Crystal, Space group, Theory, Remark, Formation energy from the elements [eV/atom], observed
Sn₅S₈Se₂, P3m1, MACE-MPA-0+D3(BJ) (machine-learned potential), -, -0.52, -
InVCGe, R3m, PBEsol, -, 0.69, -
ReMoN₂O₂, Pc, r2SCAN, doubtful: it includes the strain energy of another functional's geometry, -0.90, -
zinc-blende niobium(III) nitride, -, r2SCAN, doubtful: it includes the strain energy of another functional's geometry, -0.91, "NbN (phase not stated): formation enthalpy = -59 kcal/mol, or -1.28 eV/atom (298 K)"
Pr₃Ni₄Ge₄, Immm, PBE, -, -0.70, -
ZnGa2PbO6, P-6m2, PBE, -, -1.03, -
MgGdCu₅, Pnma, PBE+U, -, -0.19, -
Ga₄Al₃N₄P₃, Cm, PBEsol, -, -0.60, -
In2GaAl2As5, Imm2, PBEsol, -, -0.31, -
Ni₃AuO₄, P4₂mc, PBE+U, -, -0.50, -
ZrNb₄C₂N₃, R3̄m, PBE, -, -0.92, -
In2Al3P5, Imm2, PBE, doubtful: it includes the strain energy of another functional's geometry, -0.47, -
zirconium dialuminide, Fddd, PBEsol, -, -0.22, ZrAl2 (P63/mmc): formation enthalpy = -162 kJ/mol (Knudsen effusion)
Fe₂Co₃Ni, Cm, PBE, -, 0.02, -
chalcopyrite lithium indium disulfide, I4̄2d, r2SCAN, -, -1.15, -
In₂GaAlP₄, Cm, PET-OMat-S (machine-learned potential), -, -0.37, -